Computed values

At the revTPSS level, marcasite-type ruthenium diarsenide shows a formation energy per atom of -0.40 eV atom⁻¹.
According to MS2, Cs₂Ag₂TiS₄ [P4₂/mcm] has a formation energy per atom of -1.07 eV atom⁻¹.
According to MS2, tetragonal sodium thiophosphate has a formation energy per atom of -1.00 eV atom⁻¹.
At the revTPSS level, Pd₂ZrGa [Fm3̄m] shows a formation energy per atom of -0.76 eV atom⁻¹.
At the rVV10 level, LuSi [Cmcm] shows a formation energy per atom of -0.69 eV atom⁻¹.
Experimentally, CuSO4 (Pnma) has a formation enthalpy of -1.333 eV/atom (orthorhombic). At the DFT-PBEsol level, CuSO4 [Pnma] shows a formation energy per atom of -1.12 eV atom⁻¹.
According to OFR2, rock-salt strontium telluride [Fm3̄m] has a formation energy per atom of -1.87 eV atom⁻¹.
Experiment gives YPt (Pnma) a formation enthalpy of -208 kJ/mol (powder, direct synthesis calorimetry at 1473 K). At the DFT (r2SCAN) level, FeB-type YPt [Pnma] shows a formation energy per atom of -1.37 eV atom⁻¹.
At the PBE0 level, Be2(BO3)(OH) [Pbca] shows a formation energy per atom of -2.46 eV atom⁻¹.
Measurements on Mg(OH)2 (P-3m1) find a formation enthalpy of -924.2 kJ/mol (298 K, crystalline). At the optB88-vdW level, brucite (magnesium hydroxide) shows a formation energy per atom of -1.88 eV atom⁻¹.
At the r2SCAN-L level, P₂Se₅ (phosphorus pentaselenide) [P2₁/c] shows a formation energy per atom of -0.03 eV atom⁻¹.
Experiment gives Pb3O4 (P42/mbc) a formation enthalpy of -718 kJ/mol, or -1.06 eV/atom (298 K). According to HSEsol, red lead (Pb₃O₄) has a formation energy per atom of -1.00 eV atom⁻¹.
At the HSE06+D3 level, Heusler Pd2TiSn [Fm-3m] shows a formation energy per atom of -0.82 eV atom⁻¹.
Measurements on ZrPt (Cmcm) find a formation enthalpy of -190 kJ/mol. According to revPBE+D3, CrB-type ZrPt has a formation energy per atom of -1.06 eV atom⁻¹.
At the r2SCAN, corrected for spin-orbit coupling level, half-Heusler TiNiSb shows a formation energy per atom of -0.55 eV atom⁻¹.
As measured, OsO4 (C2/c) has a formation enthalpy of -386 kJ/mol, or -0.8 eV/atom (298 K). According to PET-OMat (a learned potential that was trained on PBE), at its own relaxed structure and not DFT's, OsO₄ (osmium tetroxide) [C2/c] has a formation energy per atom of -0.97 eV atom⁻¹.
Experimentally, PbCrO4 (P21/c) has a formation enthalpy of -930.9 kJ/mol (298.15 K). At the SCAN level, crocoite (lead chromate) shows a formation energy per atom of -1.74 eV atom⁻¹.
According to r2SCAN-L, ZrSe₃ (zirconium triselenide) [P2₁/m] has a formation energy per atom of -1.18 eV atom⁻¹.
When HfN (Fm-3m) is measured, the formation enthalpy is -88.2 kcal/mol, or -1.91 eV/atom (B1, 298 K). According to BLYP, rock-salt hafnium nitride [Fm3̄m] has a formation energy per atom of -1.57 eV atom⁻¹.
According to revPBE, C15 ZrV2 [Fd-3m] has a formation energy per atom of 0.05 eV atom⁻¹.
According to revPBE+D3, EuIr₂Si₂ [I4/mmm] has a formation energy per atom of -1.03 eV atom⁻¹.
Experiment gives Zr5Sn3 (P63/mcm) a formation enthalpy of -569.6 kJ/mol, or -0.7379 eV/atom (direct synthesis calorimetry). According to PBE0, Zr₅Sn₃ [P6₃/mcm] has a formation energy per atom of -0.68 eV atom⁻¹.
At the HSEsol level, PrPt2 [Fd-3m] shows a formation energy per atom of -1.16 eV atom⁻¹.
At the DFT-PBE level, GaMo4S8 [F-43m] shows a formation energy per atom of -0.78 eV atom⁻¹.